DFT results

Li2Se2SbPS2 (space group No. 6) (using the Li2Se2AsPS2 cell parameters) was studied in MGGAC, where its D(E) averaged from about 0.4 eV below to about 0.4 eV above EF equals 0.044 states/eV per atom.
Within PBEsol, CdZn3S4 (space group No. 121) is found to have a Hill shear modulus of 28.84 GPa, a Hill Young's modulus EH of 76.55 GPa, a C11 of 97.40 GPa, a C12 of 62.44 GPa and a C13 of 62.36 GPa.
Within SevenNet-0 (machine-learned potential), CdSbSe2I (space group C2/m) is found to have a cell volume per atom of 31.6 Å^3/atom.
Co2Pd2GeSi (space group No. 99) was studied in LDA, where its calculated electronic band gap equals 0.00 eV.
TaMo6Cr (space group No. 8) was studied in PBEsol, where its cell volume per atom equals 15.1 Å^3/atom.
In2BiS (space group P4/mmm) was studied in r2SCAN+SOC, where its cell volume per atom equals 26.9 Å^3/atom.
Within GAM, Cu4ZnHgGe2S2Se6 (space group Cm) (-1.5% biaxial strain in the (001) plane) is found to have a cell volume per atom of 23.3 Å^3/atom.
Within vdW-DF-cx, SnSi3O6 (space group No. 146) (46% unlike-species pairs, R3 ordering) is found to have a calculated electronic band gap of 1.42 eV.
Within r2SCAN+D3(BJ)-ATM, C4H6N6O3 (space group No. 15) (under an applied pressure of 2 GPa) is found to have a cell volume per atom of 8.5 Å^3/atom. Experimentally, C4H6N6O3 (C2/c) at ambient pressure has a volume of 9.76 Å³/atom (100 K, diffraction).
Within RPA@r2SCAN, NiAl (nickel monoaluminide) (space group No. 198) is found to have a ΔEf of -0.57 eV atom⁻¹. In experiments on NiAl (B2, Pm-3m), the formation enthalpy is -120 kJ/mol.
Within HSE06+D3, C18H10Cl2O2S2 (space group No. 2) (under an applied pressure of 3 GPa) is found to have a maximum first-shell bond length around oxygen of 1.224 Å and a change in cell volume of -14.82 %.
Cu2HgZrS2Te2 (space group No. 5) (uniaxially strained by -1.5% along [001]) was studied in revPBE0, where its calculated direct band gap equals 1.845 eV.